Simulation summary

[HSE06+D3] monoclinic C7H8N4Te (P21, No. 4), (010) plane strained biaxially by -3%: calculated lowest direct bandgap = 2.387 eV
[PET-OMat-S (machine-learned potential)] orthorhombic Ti6RhCu intermetallic (Cmmm, No. 65): configurational energy (I4/mmm ordering taken as zero) = 5.177 meV/atom
[PBEsol] orthorhombic Sr2Ga2Bi intermetallic (Cmmm, No. 65), (001) plane strained biaxially by +1%: volume per atom = 28.7 Å³/atom
[r2SCAN] orthorhombic HfCoGa2 intermetallic (Cmcm, No. 63): volume per atom = 14.9 Å³/atom [observed: HfCoGa2 (I4mm): volume 15.17 Å³/atom (diffraction)]
[r2SCAN] cubic CsPbCl3 (Pm-3m), -0.5% biaxial strain in the (001) plane: calculated electronic band gap = 2.39 eV
[r2SCAN] hexagonal plutonium(III) fluoride (PuF3) (P63/m, No. 176) (remark: doubtful): electronic DOS in a window of about ±0.2 eV centered on the Fermi energy = 1.315 states/eV per atom, spin polarization P close to the Fermi level = 100 %
[HSE06] rhombohedral KTlI2 (potassium thallium iodide) (R-3m, No. 166), under 6 GPa: lattice parameter a = 4.495 Å, c = 24.06 Å, theoretical density = 5.885 g/cm^3, nearest-neighbor distance averaged over all atoms = 3.268 Å, shortest K–neighbor distance in the first coordination shell = 3.257 Å, maximum first-shell bond length around potassium = 3.257 Å
[r2SCAN+D3(BJ)] Xe (P63/mmc): hole eff. mass (directional harmonic avg.) = 1.666 m₀
[LDA] tetragonal MgRuCo2C (magnesium ruthenium cobalt carbide) (P4/mmm, No. 123), (001) plane strained biaxially by -1.5%: volume per atom = 10.7 Å³/atom
[LDA] tetragonal Hf5RhIr4 intermetallic (P4/mmm, No. 123): electronic DOS in a window of about ±0.2 eV centered on the Fermi energy = 0.789 states/eV per atom
[r2SCAN] tetragonal HfZrPt2Pd4 intermetallic (P4/mmm, No. 123), (110) plane strained biaxially by -1.6%: ε⊥ (normal to the (110) plane) = 1.615 %
[PBEsol] cubic InSnBi intermetallic (P-43m, No. 215): volume per atom = 31.1 Å³/atom